Simulation summary

KTcAs (P4/nmm, No. 129) by r²SCAN -> total magnetic moment per atom 0.27 μ_B/atom
Cs2BaSrI6 (P21/c, No. 14), gap: HSE06 by the Bethe-Salpeter equation (on r²SCAN's bands, from HSE06's gap) -> optical gap (first bright exciton, based on the HSE06 fundamental gap) 4.17 eV
NiCoF6 (P-1, No. 2) by r²SCAN+U -> atomic volume 11.3 Å³ per atom
TlBr (I41/a) by r²SCAN+rVV10 -> atomic volume 32.2 Å³ per atom; vs expt.: TlBr (Pm-3m): volume = 31.52 Å³/atom (diffraction)
Li2PtSi3 (P63/mmc, No. 194) by r²SCAN -> shear modulus 68 GPa, E 170 GPa
Ba3SrCuO5 (Cmcm, No. 63), compare: mixture by RPBE -> V_0 (RPBE) 19.80 Å³ per atom, formation energy computed using the RPBE functional -2.040 eV per atom
SrTaO2N (Imma, No. 74) by r²SCAN -> total magnetic moment per atom 0.00 μ_B/atom
BaSnAs2 (I-42d, No. 122) by GGA-PBE -> total magnetic moment per atom 0.00 μ_B/atom
Mg4Ni2U2O11 (I4/mmm, No. 139) by r²SCAN+U -> ΔE_f -2.83 eV per atom
Ba2HfF8 (Pnma) by HSE -> computed minimum vertical gap between the valence and conduction bands 9.20 eV, mass density 6.04 g/cc, formation energy with respect to competing phases -14 meV atom⁻¹
LaAcF6 (P21/m) by Slack's formula on PBEsol's elastic constants -> phonon thermal conductivity at room temperature (Slack model) 2.3 W m-1 K-1
Rb2PtP2 (Cmcm, No. 63) by r²SCAN -> atomic volume 29.0 Å³ per atom
K2Pd3S4 (Fddd, No. 70) by GGA-PBE -> total magnetic moment per atom 0.00 μ_B/atom
Os3As4Te2 (Pnnm, No. 58) by r²SCAN with spin-orbit coupling -> VBM spin splitting (r2SCAN) 0.000 meV, r2SCAN Rashba coefficient α_R at the valence band maximum 0.00 eV Å, r2SCAN spin splitting at the conduction band minimum 0.000 meV, CBM Rashba splitting parameter calculated with r²SCAN 0.00 eV Å, r2SCAN VBM valley splitting 0.000 meV
Na3Al7P8 (P3m1, No. 156) by r²SCAN+rVV10 -> mass density 2.21 g/cc, E_coh 3.85 eV per atom
Sr(OH)2 (Pnma) by r²SCAN+rVV10 -> atomic volume 11.4 Å³ per atom
NpZrB4 (P6/mmm, No. 191) by r²SCAN -> site magnetic moment (max.) 2.77 μB, spontaneous magnetization 0.00 T, absolute spin polarisation at the Fermi level 0.0 %, energy advantage of parallel spin alignment over the best alternative arrangement -10 meV per magnetic atom
KNi5As3 (Cmcm, No. 63) by r²SCAN -> atomic volume 15.0 Å³ per atom
RbTlO (C2/m, No. 12) by HSE -> computed minimum vertical gap between the valence and conduction bands 2.60 eV
Sr2BN2(N3) (R-3m, No. 166) by HSE -> computed minimum vertical gap between the valence and conduction bands 3.67 eV
CsSrF3 (Pnma, No. 62) by r²SCAN+rVV10 -> atomic volume 21.0 Å³ per atom
K2NiSb2 (Cmmm, No. 65) by r²SCAN -> atomic volume 30.3 Å³ per atom
AgHgF4 (P4/mbm, No. 127) by r²SCAN -> site magnetic moment (max.) 0.57 μB, spontaneous magnetization 0.00 T, energy advantage of parallel spin alignment over the best alternative arrangement -8 meV per magnetic atom
GdAgSn (P63mc, No. 186) by r²SCAN -> total magnetic moment per atom 0.00 μ_B/atom